DFT results

Calculations on MgSr3GeP4 [P2_12_12_1] with r2SCAN yield a volume of 25.3 Å³/atom.
Calculations on CrSrO2 [Cmcm] with HSE06 yield a calculated band gap of 2.99 eV.
Calculations on the (101) surface of TiVN2 [Pmmn] with r2SCAN yield a work function of 2.96 eV.
In the lab, IrTe2 (C2) shows a volume of 23.77 Å³/atom (100 K, diffraction). With r²SCAN+rVV10, we obtain for trigonal iridium ditelluride a volume of 24.4 Å³/atom.
With r²SCAN+U, we obtain for a (120) slab of CuLuO3 [Pnma] a surface energy of 1.34 J/m2.
With r2SCAN, we obtain for MnLiGe [F-43m] a largest atomic moment of 4.05 μB, a magnetisation of 0.87 T, a size of the spin polarisation at Fermi level of 100 % and a lead of parallel spins over the best other order of 185.1 meV per magnetic atom.
With r²SCAN+rVV10, we obtain for Nb2S5 [Pmma] a volume of 19.9 Å³/atom.
Calculations on NiFeMn2B4 [Pmma] with r2SCAN yield a bulk modulus of 229 GPa.
Calculations on ZnNbF6 [P-1] with r2SCAN yield a volume of 13.6 Å³/atom.
Calculations on barium ditelluride (BaTe2) [I4/mcm] with r2SCAN yield a magnetic moment of 0.00 μB/atom.
Calculations on Ni8Fe12Mg3B6 [Fm-3m] with r2SCAN yield a density of 6.90 g/cm³, an energy above competing phases of 80 meV/atom, a cohesive energy of 4.83 eV/atom and a states at Fermi level of 0.66 per eV per atom.
Calculations on MoSr2O5 [P2_1/c] with r2SCAN yield a formation energy of -2.76 eV/atom.
With r²SCAN+rVV10, we obtain for InAu2YSe5 [P-1] a density of 6.64 g/cm³, an energy above competing phases of 34 meV/atom and a cohesive energy of 3.93 eV/atom.
Calculations on Be7Zn7Se10S4 [P3] with r2SCAN yield a density of 4.51 g/cm³, an energy above competing phases of 50 meV/atom and a cohesive energy of 3.57 eV/atom.
With r2SCAN, we obtain for Cu5Si2S [P42/m] a magnetic moment of 0.00 μB/atom.
With PBEsol+DMFT at 600 K with a fixed double counting, paramagnetic, we obtain for In2CoSc [Fm-3m] (double counting: fixed, bands: pbesol, kelvin: 600) a paramagnet's gap by DMFT of 0.0 eV, a mass enhancement by DMFT of 1.69, an electronic heat capacity coefficient γ by DMFT, per formula unit of 11.1 mJ/(mol K²), a paramagnet's largest lasting local moment along one axis by DMFT of 0.46 μB and a largest instantaneous local moment along one axis by DMFT of 1.52 μB.
With r2SCAN, we obtain for RuFe5La4 [C2/m] a bulk modulus of 66 GPa.
With r²SCAN+DMFT at 600 K with a fixed double counting, we obtain for CoCrP [P-62m] (double counting: fixed, bands: r2scan, kelvin: 600) a magnetic ions' share of the states at the poorer edge of the gap by DMFT, taken as 0 if there is no gap or a wide band sets it of 0.00 %.
Calculations on MgSc3Si [I4/mmm] with r2SCAN yield a density of 2.89 g/cm³, an energy above competing phases of 71 meV/atom, a cohesive energy of 4.07 eV/atom and a states at Fermi level of 0.74 per eV per atom.
Calculations on Mo2Cr2N3 [P-3m1] with r2SCAN yield a largest atomic moment of 2.23 μB, a magnetisation of 0.00 T, a size of the spin polarisation at Fermi level of 0.00 % and a lead of parallel spins over the best other order of -228 meV per magnetic atom.
Experimentally, YVO4 (I41/amd) has an optical gap of 3.78 eV (at an unstated temperature, by optical absorption, on a single crystal). Calculations on yttrium vanadate (YVO4) [I4_1/amd] with r2SCAN yield a calculated band gap of 3.34 eV.
With r2SCAN, we obtain for CrGa4Co3Sr8As4O12 [P-42m] a density of 5.80 g/cm³, an energy above competing phases of 47 meV/atom, a cohesive energy of 4.83 eV/atom and a states at Fermi level of 0.10 per eV per atom.
With HSE06, we obtain for Re4La2SrO12 [Pm] a calculated least direct gap of 2.58 eV, a density of 8.83 g/cm³ and an energy above competing phases of 92 meV/atom.
Calculations on V2FeRuAs2 [P21/m] with r2SCAN yield a formation energy of -0.36 eV/atom.